Calculated properties

1. Zn5SSe3Te [#44], ε_biax = +1.6% in the (001) plane: RPBE calculated minimum direct band gap 0.986 eV
2. δ-TiH2 [#225]: rev-vdW-DF2 lowest optical-branch frequency at the BZ center (negative for an imaginary mode) 1110 cm-1
3. NiCu2 intermetallic [#139], ε_biax = +1.6% in the (001) plane: r²SCAN volume 11.1 Å3/atom
4. CsPbBr2Cl [#123]: PBEsol0 calculated band gap 3.20 eV; vs experimental value: CsPbBr2Cl (alloy, Pnma): band gap = 2.59 eV
5. Bi3Te2Se [#156], ε_biax = -0.5% in the (0001) plane: LDA (remark: doubtful: the gap is so narrow that the bands may be crossed or inverted) calculated band gap 0.06 eV
6. L12 Pd3Sn: GGA-PBE volume 16.6 Å3/atom; vs experimental value: volume = 15.71 Å³/atom (diffraction)
7. InPN2 [#59]: rev-vdW-DF2 crystal density 4.563 g/cm^3, mean nearest-neighbor separation 1.778 angstrom, lattice constant a 2.810 angstrom, length of lattice vector b 5.823 angstrom, length of lattice vector c 7.732 angstrom, mean distance between the phosphorus site and the 3 closest atoms 1.616 angstrom
8. In2GaAlO6 (indium gallium aluminum oxide) [#187], +2% (11-20) biaxial strain, out-of-plane dimension fixed: LDA (remark: doubtful) directionally averaged hole effective mass (harmonic mean) 1.862 m₀
9. RhPtAl2 intermetallic [#123]: GGA-PBEsol enthalpy of formation -1.01 eV/atom
10. In2AlN3 [Imm2], -3.6% uniaxial strain along [001], other dimensions held: SevenNet-l3i5+D3(BJ) (machine-learned potential) lowest optical-branch frequency at the BZ center (negative for an imaginary mode) 109.4 cm-1
11. IrNi3Si4 (iridium nickel silicide) [#9], -0.8% axial strain in the [001] direction: GFN1-xTB (tight binding) energy difference ΔE with respect to the unstrained lattice 0.299 meV/atom, uniaxial stress (tension positive) -0.981 GPa
12. TiVSi4 (titanium vanadium silicide) [#38]: revPBE (remark: doubtful: it includes the strain energy of another functional's geometry) enthalpy of formation -0.37 eV/atom
13. Mo4SSe7 [P3m1], +1.6% biaxial strain in the (0001) plane, other dimensions held: GFN1-xTB (tight binding) (remark: doubtful: it relaxed to a cell whose proportions differ from the given one's by over 8%) directionally averaged hole effective mass (harmonic mean) 1.417 m₀, energy difference ΔE with respect to the unstrained lattice 5.004 meV/atom, average in-plane normal stress (+ tensile, − compressive) 2.426 GPa
14. MnFeCo3Pd3 intermetallic [#166]: PET-OMat-S (machine-learned potential) C44 61.39 GPa
15. fcc Ni: GGA-PBEsol mean density of states in a window of roughly ±0.2 eV centred on E_F 1.665 states/eV per atom, average v_F 2.836 10⁵ m/s, spin polarization near E_F -79.34 %, Voigt–Reuss–Hill shear modulus 106.2 GPa, Young's modulus (Voigt–Reuss–Hill average) 275.7 GPa, C11 314.9 GPa; vs experimental value: shear modulus = 76 GPa (electroformed), Young's modulus = 199.5 GPa (fcc), C11 = 250.8 GPa (fcc, single crystal, 300 K)
16. CaMgPt6O8 (calcium magnesium platinum oxide) [#200]: GGA-PBEsol mean density of states in a window of roughly ±0.4 eV centred on E_F 0.222 states/eV per atom